Computed values

When cubic perovskite RbCaH3 (+2.4% biaxial strain in the (001) plane) is calculated with PBEsol+D3(BJ), the calculated smallest valence-to-conduction band gap at the same k-point is 3.023 eV.
We ran HSE06+D3(BJ) on tetragonal Bi2OTe2 (P4/nmm, No. 129) (at 2 GPa) and found that its calculated smallest valence-to-conduction band gap at the same k-point is 1.113 eV.
When hexagonal Xe (P63/mmc, No. 194) (at 8 GPa) is calculated with HSE06+D3, the calculated smallest valence-to-conduction band gap at the same k-point is 7.976 eV. When Xe (Fm-3m) at ambient pressure is measured, the band gap is 9.3 eV (exciton series limit in absorption and reflection).
We ran hybrid DFT (HSE06) on orthorhombic SnPtO4 (Cmmm, No. 65) (-0.75% biaxial strain in the (100) plane) and found that its calculated smallest valence-to-conduction band gap at the same k-point is 1.525 eV, its total energy per atom referenced to zero strain is 2.523 meV/atom and its mean in-plane stress (negative in compression) is -4.841 GPa.
We ran MS1 on monoclinic In2PbCl2Br2 (C2/m, No. 12) (+2.4% biaxial strain in the (001) plane) and found that its calculated smallest valence-to-conduction band gap at the same k-point is 2.031 eV.
When In3Al3P2Sb3As (P1) is calculated with hybrid DFT (HSE06), the calculated smallest valence-to-conduction band gap at the same k-point is 1.100 eV.
We ran rev-vdW-DF2 on monoclinic As2Se3 (C2/m, No. 12) (+2% uniaxial strain along [010]) and found that its calculated smallest valence-to-conduction band gap at the same k-point is 0.512 eV. As measured, unstrained As2Se3 (phase not stated) has a smallest direct gap of 2.2 eV (single crystal, optical absorption and photoconduction).
We ran optB88-vdW on C2Br3N (P21/c) (at 1.5 GPa) and found that its calculated smallest valence-to-conduction band gap at the same k-point is 2.735 eV.